MoTiN2 in P-6m2, hexagonal by DFT-r2SCAN (remark: doubtful) => electrical resistivity at 300 K 42.6 uOhm cm
hexagonal diamond Sn in P63/mmc, hexagonal by DFT-PBEsol => atomic volume 35.0 Å³ per atom; vs expt.: Sn (I41/amd): volume = 27.05 Å³/atom (diffraction)
InTi2C in P63/mmc, hexagonal by DFT-PBEsol => electrical resistivity at 300 K 11.7 uOhm cm; vs expt.: resistivity = 20 μΩ cm (polycrystal, 295 K)
Cu in Fm-3m, cubic, -2.25% (001) biaxial strain by ADP (force field) => E(ε) − E(0) 4.964 meV atom⁻¹, mean biaxial stress (tension positive) -3.193 GPa
SnAuLa in P63mc, hexagonal by DFT-PBE (remark: doubtful) => DOS near EF (about ±0.2 eV) 0.140 states/eV per atom
MgO in Fm-3m, at 9 GPa by HSE06@PBE => theoretical direct gap Eg,dir 7.029 eV; vs expt.: MgO (rock-salt, Fm-3m) at ambient pressure: band gap = 7.8 eV (approximate)
hcp Ag in P63/mmc, at 3 GPa by DFT (LDA) (remark: without LO-TO splitting) => highest optical phonon frequency at Γ 218 cm⁻¹
rock-salt ZrN in Fm-3m by DFT (LDA) => bulk modulus K 284 GPa; vs expt.: bulk modulus = 248 GPa
tetragonal WSrO4 by PET-OMAD-S (machine-learned potential) => C44 29.98 GPa, Poisson's ratio (Hill) 0.310, polycrystalline longitudinal sound velocity 4.131 km/s, transverse elastic wave velocity in the polycrystal 2.169 km/s, Debye temperature from elastic constants 296.7 K
ZnCuP in F-43m, cubic by DFT-PBEsol => mass density 6.063 g/cm^3, average nearest-neighbor distance ⟨dNN⟩ 2.423 Å, a-axis lattice constant 5.595 Å, avg. NN distance at the Cu site (4 neighbors) 2.423 Å
WNb in Pm-3m, on the lattice of WMo by DFT-r2SCAN => electrical resistivity at 300 K 3.5 uOhm cm
δ-TiH2, +1% (001) biaxial strain by DFT-PBEsol => basal-plane ρλ 12.00 10⁻¹⁶ Ω m², ρ × λ parallel to the c axis 12.73 10⁻¹⁶ Ω m², E(ε) − E(0) -0.850 meV atom⁻¹, mean biaxial stress (tension positive) -1.183 GPa
rutile GeO2, +3% (001) biaxial strain by GW (G0W0@PBE) => theoretical E_gap 3.39 eV; vs expt.: unstrained GeO2 (rutile, P42/mnm): band gap = 4.68 eV (10 K, optical absorption)
Sn2GeSi in P-4m2, tetragonal by LAK (remark: doubtful: it includes the strain energy of another functional's geometry) => heat of formation 0.13 eV per atom
alpha-Ta, +2% (001) biaxial strain by DFT-r2SCAN => phonon contribution to the basal-plane electrical resistivity at 300 K 16.70 uOhm cm, phonon-induced electrical resistivity in the c direction at 300 K 15.21 uOhm cm, total EPC strength λ 1.087, electronic mean free path ℓ at 300 K 3.096 nm; vs expt.: unstrained Ta (Im-3m): resistivity = 12.4 μΩ cm (bulk), resistivity = 12.45 μΩ cm (293 K), electron–phonon coupling constant = 0.65 (empirical value)
Ni2LuGe2 in I4/mmm, tetragonal by DFT-r2SCAN => atomic volume 15.4 Å³ per atom
Ta2Nb in P-3m1, trigonal by DFT-r2SCAN => minimum optical phonon frequency ω_min at the Γ point (imaginary modes negative) 99.70 cm⁻¹
alpha-BeO by PBE0 => theoretical direct gap Eg,dir 10.27 eV; vs expt.: band gap = 10.6 eV (wurtzite)
hexagonal close-packed Sr by DFT-r2SCAN => DOS near EF (about ±0.2 eV) 1.266 states/eV per atom, average band velocity magnitude at EF 3.392 10⁵ m/s, intraband plasma frequency ωp (isotropic average) 2.876 eV, in-plane Drude plasma frequency 2.562 eV, intraband plasma energy for polarisation parallel to the c axis 3.419 eV, orientation-averaged ρλ product 28.29 10⁻¹⁶ Ω m²
α-AlLiO2, [0001] axis strained uniaxially by -3% by rigid-ion Morse (force field) (remark: without LO-TO splitting) => highest optical phonon frequency at Γ 868 cm⁻¹
TiZrHf2N4 in I4/mmm, tetragonal by r²SCAN+SOC (remark: doubtful: it includes the strain energy of another functional's geometry) => heat of formation -1.88 eV per atom
Ni2LiSi in Fm-3m, cubic by PET-OMat-S (machine-learned potential) => bulk modulus K 154 GPa
AlInN2 in P3m1, trigonal by DFT-PBE => theoretical direct gap Eg,dir 1.019 eV; vs expt.: Al0.5In0.5N (alloy, wurtzite, P63mc): optical gap = 2.56 eV (film, sputtered on sapphire, degenerate n-type 10^20-10^21 cm-3, Burstein-Moss shifted)
Al5Pt in P4/mmm, tetragonal by DFT-r2SCAN => DOS near EF (about ±0.2 eV) 0.363 states/eV per atom
AlNiRuMo in P4mm, tetragonal by DFT-PBE (remark: doubtful: it includes the strain energy of another functional's geometry) => heat of formation -0.29 eV per atom
Al2RhTi in P4/mmm, tetragonal by DFT-r2SCAN (remark: without LO-TO splitting) => highest optical phonon frequency at Γ 395 cm⁻¹
hexagonal H2CdO2, -0.8% (0001) biaxial strain by DFT (LDA) => atomic volume 9.1 Å³ per atom; vs expt.: unstrained H2CdO2 (Cm): volume = 9.85 Å³/atom (diffraction)
ZnCdS2 in P-4m2 by AM05 => atomic volume 22.4 Å³ per atom
Pt2TeS in Fmmm by PET-OMAD-S (machine-learned potential) => bulk modulus K 97 GPa
CdCSe3 in R-3c, rhombohedral by SevenNet-0+D3(BJ) (machine-learned potential) (remark: without LO-TO splitting) => highest optical phonon frequency at Γ 778 cm⁻¹
AuGa2 in Fm-3m, -1.5% biaxial strain in the (001) plane by DFT-r2SCAN => phonon contribution to the basal-plane electrical resistivity at 300 K 10.31 uOhm cm, phonon-induced electrical resistivity in the c direction at 300 K 9.541 uOhm cm, total EPC strength λ 0.568, electronic mean free path ℓ at 300 K 11.23 nm; vs expt.: unstrained AuGa2 (Fm-3m): resistivity = 13 μΩ cm (295 K, quoted from Jan et al.), resistivity = 12.9 μΩ cm (293 K, quoted from Jan and Pearson); unstrained AuGa2 (fluorite, Fm-3m): electron–phonon coupling constant = 0.442 (single crystal, by McMillan's formula, from measured Tc, assuming mu* = 0.1)
SnSi3 in P3m1, trigonal, -2.4% (0001) biaxial strain by DFT-PBEsol => bulk modulus K 86 GPa